| Crystal | Space group | System | experimental value | Functional | Remark | Result |
|---|---|---|---|---|---|---|
| Ag<sub>2</sub>AlSn<sub>3</sub>Ge<sub>3</sub> | P-3m1, #164 | - | - | r2SCAN | - | net spin moment 0.00 Bohr magnetons per atom |
| Li<sub>6</sub>LaAs<sub>3</sub> | P6<sub>3</sub>mc, #186 | - | - | r2SCAN | - | net spin moment 0.00 Bohr magnetons per atom |
| Ti<sub>3</sub>VFe<sub>2</sub>C | Fd-3m, #227 | - | - | r2SCAN | - | net spin moment 0.15 Bohr magnetons per atom |
| AlSeF<sub>7</sub> | P3, #143 | - | - | r2SCAN | - | ΔE<sub>f</sub> -2.63 eV/atom |
| Bi2Nb4O13 | C2 | - | - | r²SCAN+rVV10 | - | ΔE<sub>f</sub> -2.54 eV/atom |
| MnFe<sub>4</sub>N<sub>5</sub> | R3m, #160 | - | - | r2SCAN | - | shear modulus 58 GPa; tensile modulus 155 GPa |
| Ni3GaAs3 | Cm | - | - | r²SCAN+rVV10 | - | average volume per atom 14.8 Å^3/atom |
| λ-cobalt dioxide | - | - | - | r²SCAN+U | - | density 4.90 g/cm3; decomposition energy ΔE<sub>d</sub> (compound minus competing phases) 241 meV atom⁻¹ |
| La<sub>2</sub>VTe<sub>4</sub> | P2<sub>1</sub>/m, #11 | - | - | r²SCAN+rVV10 | - | largest atom-resolved magnetic moment 2.61 Bohr magnetons; magnetic polarization J 0.00 T; energy advantage of parallel spin alignment over the best alternative arrangement -29 meV per magnetic atom |
| GaV<sub>2</sub>O<sub>5</sub> | C2/c, #15 | - | - | r²SCAN+U | - | largest atom-resolved magnetic moment 1.42 Bohr magnetons; magnetic polarization J 0.00 T; energy advantage of parallel spin alignment over the best alternative arrangement -7.8 meV per magnetic atom |
| Hf<sub>5</sub>B<sub>2</sub> | C2/m, #12 | - | - | r2SCAN | - | density 12.73 g/cm3; decomposition energy ΔE<sub>d</sub> (compound minus competing phases) 15 meV atom⁻¹; cohesive energy of the solid 6.76 eV/atom; DOS(E<sub>F</sub>) 0.41 per eV per atom |
| RhPdGe | Pnma | no spin | - | r2SCAN | - | ΔE<sub>f</sub> -0.46 eV/atom |
| Sr8CoBi3N3 | P4/mmm | - | - | r²SCAN+rVV10 | - | shear modulus 36.2 GPa; tensile modulus 87 GPa |
| inverse spinel nickel aluminum oxide | P4<sub>1</sub>22, #91 | - | - | r2SCAN | - | net spin moment 0.00 Bohr magnetons per atom |
| calcium nickel nitride | P4<sub>2</sub>/mmc, #131 | - | - | PBEsol | - | logarithmic average phonon frequency ω<sub>log</sub> 31.4 meV; λ⟨ω²⟩ 151 meV² |
| CoRuO<sub>3</sub> | R3c, #161 | - | - | r²SCAN+U | - | average volume per atom 10.3 Å^3/atom |
| AgFeF5 | C2/c | - | - | r²SCAN+U | - | density 4.33 g/cm3; decomposition energy ΔE<sub>d</sub> (compound minus competing phases) 19 meV atom⁻¹ |
| tetragonal BTO | - | - | formation enthalpy -1659.8 kJ/mol, or -3.4405 eV/atom (298 K) | r²SCANh | - | ΔE<sub>f</sub> -3.43 eV/atom |
| CuInXeBr<sub>4</sub> | R-3m, #166 | - | - | r²SCAN+rVV10 | - | ΔE<sub>f</sub> -0.58 eV/atom |
| indium manganite | P6<sub>3</sub>cm, #185 | - | - | r²SCAN+U | - | calculated smallest direct band-gap energy E<sub>g</sub>,dir 1.18 eV |
| MgIrAs<sub>2</sub>Se<sub>6</sub> | P2<sub>1</sub>, #4 | - | - | r²SCAN+rVV10 | - | density 6.50 g/cm3; decomposition energy ΔE<sub>d</sub> (compound minus competing phases) 80 meV atom⁻¹ |
| MnFe<sub>2</sub>IrO<sub>6</sub> | Ibca, #73 | - | - | r²SCAN+U | - | ΔE<sub>f</sub> -1.53 eV/atom |
| Mn2Sc2Se5 | Cm | - | - | r²SCAN+rVV10 | - | ΔE<sub>f</sub> -1.49 eV/atom |
| Nb<sub>4</sub>Fe<sub>2</sub>Ge | Cmmm, #65 | - | - | PBEsol | the magnetic order is undecided | net spin moment 0.33 Bohr magnetons per atom |
| RhSiSe<sub>3</sub>Cl | P2<sub>1</sub>/m, #11 | - | - | r²SCAN+rVV10 | - | average volume per atom 30.4 Å^3/atom |
| PaMn<sub>2</sub>GaGe | I4mm, #107 | - | - | r2SCAN | - | ΔE<sub>f</sub> -0.36 eV/atom |
| BaZnPtTe<sub>3</sub> | Cmc2<sub>1</sub>, #36 | - | - | r2SCAN | - | net spin moment 0.00 Bohr magnetons per atom |
| Mo<sub>2</sub>SiO<sub>6</sub> | P2<sub>1</sub>, #4 | - | - | r2SCAN | - | average volume per atom 11.5 Å^3/atom |
| cuprous phosphide | I-4, #82 | - | Cu3P (P63cm): volume 12.48 Å³/atom (diffraction) | r²SCAN+rVV10 | - | average volume per atom 12.3 Å^3/atom |
| Cu<sub>2</sub>Ta<sub>2</sub>Se<sub>5</sub> | P2<sub>1</sub>/m, #11 | - | - | r²SCAN+rVV10 | - | net spin moment 0.00 Bohr magnetons per atom |
| TaMoO | P4/mmm | - | - | r2SCAN | - | density 12.61 g/cm3; decomposition energy ΔE<sub>d</sub> (compound minus competing phases) 739 meV atom⁻¹; cohesive energy of the solid 6.28 eV/atom; DOS(E<sub>F</sub>) 0.59 per eV per atom |
| CuSc3O6 | Ibca | - | - | r2SCAN | - | density 4.23 g/cm3; decomposition energy ΔE<sub>d</sub> (compound minus competing phases) 72 meV atom⁻¹; cohesive energy of the solid 6.28 eV/atom |